Computed values

a Pourbaix diagram (r2SCAN, with tabulated energies of ions and oxides) run on Si4O5(PO4)2 (P-1), pH: 7 finished: aqueous decomposition free energy ΔG_pbx at 1.23 V and pH 7 = 0.20 eV/atom, fraction of atoms, not counting oxygen and hydrogen, that pass into solution or the gas phase at pH 7 and a potential of 1.23 V = 100 %, Pilling–Bedworth ratio for the O-containing solids formed at pH 7 and 1.23 V = 0.0
a Pourbaix diagram (r2SCAN, with tabulated energies of ions and oxides) run on ScVB4 (P6/mmm), pH: 7 finished: aqueous decomposition free energy ΔG_pbx at 1.23 V and pH 7 = 6.50 eV/atom, fraction of atoms, not counting oxygen and hydrogen, that pass into solution or the gas phase at pH 7 and a potential of 1.23 V = 67 %, Pilling–Bedworth ratio for the O-containing solids formed at pH 7 and 1.23 V = 2.0
a Pourbaix diagram (r2SCAN, with tabulated energies of ions and oxides) run on half-Heusler MgPdSb, pH: 7 finished: aqueous decomposition free energy ΔG_pbx at 1.23 V and pH 7 = 3.46 eV/atom, fraction of atoms, not counting oxygen and hydrogen, that pass into solution or the gas phase at pH 7 and a potential of 1.23 V = 17 %, Pilling–Bedworth ratio for the O-containing solids formed at pH 7 and 1.23 V = 1.2
a Pourbaix diagram (r2SCAN, with tabulated energies of ions and oxides) run on Pd2TiIn (Fm-3m), pH: 7 finished: aqueous decomposition free energy ΔG_pbx at 1.23 V and pH 7 = 3.25 eV/atom, fraction of atoms, not counting oxygen and hydrogen, that pass into solution or the gas phase at pH 7 and a potential of 1.23 V = 0.0 %, Pilling–Bedworth ratio for the O-containing solids formed at pH 7 and 1.23 V = 2.2
a Pourbaix diagram (r2SCAN, with tabulated energies of ions and oxides) run on MgNiB (Pnma), pH: 7 finished: aqueous decomposition free energy ΔG_pbx at 1.23 V and pH 7 = 5.08 eV/atom, fraction of atoms, not counting oxygen and hydrogen, that pass into solution or the gas phase at pH 7 and a potential of 1.23 V = 100 %, Pilling–Bedworth ratio for the O-containing solids formed at pH 7 and 1.23 V = 0.0